DFT results

MgTiTa₂N₄ (space group P3̄m1)
functional: DFT (r2SCAN)
V/N: 10.1 Å3/atom

BaAuBi (space group P6₃/mmc)
functional: r2SCAN+rVV10
V/N: 32.2 Å3/atom
measured: volume 31.84 Å³/atom (diffraction)

As₆O₄Se₅ (space group Pmn2₁)
functional: r2SCAN+rVV10
V/N: 23.1 Å3/atom

Ca7Ta16PoO48 (space group I-42m)
functional: r2SCANh
V/N: 13.0 Å3/atom

Co₂Ni₂Cu (space group I4/mmm)
functional: DFT (r2SCAN)
V/N: 10.8 Å3/atom

K₃NaZn₁₂O₁₄ (space group Pm)
functional: r2SCAN+rVV10
V/N: 12.8 Å3/atom

M′-neodymium tantalate
functional: DFT (r2SCAN)
V/N: 13.2 Å3/atom
measured: NdTaO4 (C2/c): volume 13.06 Å³/atom (diffraction)

HfRe₂ (space group P6₃/mmc)
functional: DFT (r2SCAN)
V/N: 17.1 Å3/atom

RaAgAuGeS₄ (space group P2₁2₁2)
functional: DFT (r2SCAN)
V/N: 25.4 Å3/atom

W₂Ru₄PdBeB₂ (space group P4/mbm), NM calculation
functional: DFT (r2SCAN)
V/N: 11.9 Å3/atom

Li2Ta7Se12 (space group P-31m)
functional: DFT (r2SCAN)
V/N: 20.0 Å3/atom

ScTi3Sn7SbO16 (space group P2/m)
functional: DFT (r2SCAN)
V/N: 15.6 Å3/atom

OsBe₄Ge (space group F4̄3m)
functional: DFT (r2SCAN)
V/N: 9.6 Å3/atom

Ti₂TcPd₅ (space group Pmmm)
functional: DFT (r2SCAN)
V/N: 14.7 Å3/atom

Li₃Sb(OH)₆Cl₂ (space group P6₃mc)
functional: r2SCAN+rVV10
V/N: 10.2 Å3/atom

La₂Mo₆S₉ (space group P1̄)
functional: DFT (r2SCAN)
V/N: 20.5 Å3/atom